Calculated properties

r2SCAN run on maslovite (BiPtTe), Te-site Cl, 1 in every 8 substituted finished: density of states within about 0.4 eV of the Fermi level = 0.402 states/eV per atom
PBE run on GeSi5C5Sn (Cm), neutral Si vacancy (site 2 of 5), supercell of 36 atoms (remark: doubtful) finished: density of states within about 0.4 eV of the Fermi level = 0.201 states/eV per atom
PBE run on ordered GaSb0.75P0.25 (P-43m), neutral Sb vacancy, supercell of 32 atoms finished: density of states within about 0.4 eV of the Fermi level = 0.170 states/eV per atom
PBE+D3 run on ordered Sr1.5Ca1.5AuHg (Amm2) finished: density of states within about 0.4 eV of the Fermi level = 0.660 states/eV per atom
PBE run on MoTaS2Te2 (P-6m2), neutral Mo-on-Ta antisite, supercell of 24 atoms finished: density of states within about 0.4 eV of the Fermi level = 0.471 states/eV per atom
PBE run on HfSc2SrGe2 (I4mm), neutral Ge vacancy (9-fold site), supercell of 30 atoms (remark: doubtful: the average over energy may be far from the value at the Fermi level itself, and can even change the other way) finished: density of states within about 0.4 eV of the Fermi level = 1.012 states/eV per atom
PBEsol run on ordered Ge0.5SiSn0.5C (P3m1) finished: density of states within about 0.4 eV of the Fermi level = 0.136 states/eV per atom
PBEsol run on InAl3 (Cmmm) finished: density of states within about 0.4 eV of the Fermi level = 0.414 states/eV per atom
PBE run on (100) PtIrGe2 surface (Pmn2_1), 3.7 Å thick film finished: density of states within about 0.4 eV of the Fermi level = 0.646 states/eV per atom
rev-vdW-DF2 run on MoW2NbSe8 (P-6m2), neutral Mo-on-W antisite, supercell of 36 atoms finished: density of states within about 0.4 eV of the Fermi level = 0.254 states/eV per atom
r2SCAN run on Al3S4 (Fd-3m), neutral S vacancy, supercell of 56 atoms finished: density of states within about 0.4 eV of the Fermi level = 0.177 states/eV per atom
PBEsol run on Pd2Si (P31m) finished: density of states within about 0.4 eV of the Fermi level = 0.209 states/eV per atom
PBEsol run on Al2Ga (C2/c), neutral Al vacancy (site 2 of 2), supercell of 36 atoms finished: density of states within about 0.4 eV of the Fermi level = 0.402 states/eV per atom
PBEsol run on ordered PtGe0.5Si0.5 (P2_1/m), Si-site As, 1 in every 8 substituted finished: density of states within about 0.4 eV of the Fermi level = 0.281 states/eV per atom
LDA run on MnTe (P63/mmc) (remark: not the ground state) finished: density of states within about 0.4 eV of the Fermi level = 0.850 states/eV per atom, spin polarisation near the Fermi level = -27.30 %, largest spin moment on one atom = 3.989 μB; vs observed: ordered moment 4.62 μB (for Mn, at 2 K, by neutron diffraction, on a single crystal)
PBEsol run on Al3Cu2Ir (Cmmm), neutral Ir vacancy, supercell of 24 atoms finished: density of states within about 0.4 eV of the Fermi level = 0.243 states/eV per atom
r2SCAN run on AuCu3-type YIn3 (Pm-3m), neutral In-on-Y antisite, 32-atom cell (remark: doubtful) finished: density of states within about 0.4 eV of the Fermi level = 0.393 states/eV per atom
LDA run on rocksalt AlAs (remark: doubtful) finished: density of states within about 0.4 eV of the Fermi level = 0.344 states/eV per atom
r2SCAN run on Co4Cu3 (P3m1), Ni substituting for Co (site 8 of 8), 4.17% Ni finished: density of states within about 0.4 eV of the Fermi level = 0.584 states/eV per atom, spin polarisation near the Fermi level = -52.43 %, net spin moment of the cell = 40.84 μB, largest spin moment on one atom = 1.906 μB
optB88-vdW run on NbSe2, Se-site As in a sheet, 5.56% As substitution (remark: doubtful: the cells may differ in a second way, such as a distortion that only some of them made, so their differences needn't come from the stated change) finished: density of states within about 0.4 eV of the Fermi level = 0.657 states/eV per atom
r2SCAN+rVV10 run on WNbSe4 (Pmmn), neutral Nb vacancy, supercell of 24 atoms finished: density of states within about 0.4 eV of the Fermi level = 0.527 states/eV per atom
r2SCAN+rVV10 run on WC-type NbN (P-6m2) finished: density of states within about 0.4 eV of the Fermi level = 0.104 states/eV per atom
SCAN run on TaGe2 (P6222) finished: density of states within about 0.4 eV of the Fermi level = 0.328 states/eV per atom
LDA run on PdPtSi2 (Pmc2_1) finished: density of states within about 0.4 eV of the Fermi level = 0.248 states/eV per atom